DFT results

| crystal | space group | case | method | remark | highest optical phonon frequency at Γ [cm^-1] | experimental value |
|---|---|---|---|---|---|---|
| trigonal ScTi$_2$N$_3$ | P-3m1 | - | DFT (PBEsol) | without LO-TO splitting | 582 | - |
| cubic TiFeCoSi | F-43m | - | r2SCAN meta-GGA | without LO-TO splitting | 338 | - |
| BaHfSb2O8 | P-3m1 | - | r²SCAN+D3(BJ)-ATM | without LO-TO splitting | 941 | - |
| h-magnesia | P6$_3$/mmc | at a pressure of 8 GPa | DFT (PBEsol) | without LO-TO splitting | 578 | MgO (rocksalt, Fm-3m) at ambient pressure: highest zone-centre phonon 396 cm⁻¹ (single crystal, 300 K, infrared spectroscopic ellipsometry) |